At the r²SCAN+U level, tetragonal LiMn2O4 [P-4m2] shows a volume per atom of 10.1 Å³ per atom. Measurements on LiMn2O4 (Fd-3m) find a volume of 10.02 Å³/atom (diffraction).